{"formula": "Co1 Fe3 Ni1 Pd1", "sg": "Amm2, #38", "case": "ε_[001] = +1.5%, uniaxial", "xc": "EAM (force field)", "volume [Å³ per atom]": 12}
{"formula": "C5 Si2 Ti1 V2", "sg": "R3m, #160", "xc": "MS2", "volume [Å³ per atom]": 11}
{"formula": "wurtzite InAs", "xc": "GFN1-xTB (tight binding)", "volume [Å³ per atom]": 28, "experiment": "InAs (F-43m): volume 27.79 Å³/atom (diffraction)"}
{"formula": "Au1 Bi1 Cs2 I6", "sg": "P4/mmm, #123", "xc": "PBE", "volume [Å³ per atom]": 46}
{"formula": "Mo1 N2 W1", "sg": "P-3m1, #164", "xc": "r2SCAN", "remark": "doubtful: the cells may differ in a second way, such as a distortion that only some of them made, so their differences needn't come from the stated change", "volume [Å³ per atom]": 10}
{"formula": "Co1 Fe2 Rh1", "sg": "Fm-3m, #225", "xc": "PBEsol", "volume [Å³ per atom]": 12}
{"formula": "CuInS2", "sg": "C2/m", "xc": "PET-MAD-S 1.6 (machine-learned potential)", "volume [Å³ per atom]": 18, "experiment": "CuInS2 (I-42d): volume 21.22 Å³/atom (diffraction)"}
{"formula": "Mg2 O6 Si1 Ti1", "sg": "R3, #146", "xc": "r²SCAN+D3(BJ)", "volume [Å³ per atom]": 9}
{"formula": "Zr3SiO8", "sg": "C2/m", "xc": "PET-OMat-S (machine-learned potential)", "volume [Å³ per atom]": 12}
{"formula": "Mg7 Mn1", "sg": "Fm-3m, #225", "xc": "MACE-MPA-0 (machine-learned potential)", "remark": "not the ground state", "volume [Å³ per atom]": 21}
{"formula": "Ba2ZrTiO6", "sg": "P4/mmm", "xc": "CHGNet 0.3.0+D3(BJ) (machine-learned potential)", "volume [Å³ per atom]": 14}
{"formula": "Cl4 Zr1", "sg": "P2/c, #13", "case": "under 1.5 GPa", "xc": "MACE-MPA-0+D3(BJ) (machine-learned potential)", "volume [Å³ per atom]": 26, "experiment": "Cl4 Zr1 (P2/c) at ambient pressure: volume 27.82 Å³/atom (diffraction)"}
{"formula": "Ge1 Pt6 Si2", "sg": "P-62m, #189", "case": "ε_[11-20] = -2%, uniaxial", "xc": "PBEsol", "volume [Å³ per atom]": 15}
{"formula": "In", "sg": "I4/mmm, #139", "xc": "r2SCAN", "volume [Å³ per atom]": 26, "experiment": "volume 26.02 Å³/atom (diffraction)"}
{"formula": "SrMn2As2", "sg": "P-3m1", "case": "+1% biaxial strain in the (0001) plane", "xc": "PET-OMat-S (machine-learned potential)", "remark": "not the ground state", "volume [Å³ per atom]": 22}
{"formula": "Cd6 S1 Se5", "sg": "Cm, #8", "xc": "PBE", "volume [Å³ per atom]": 29}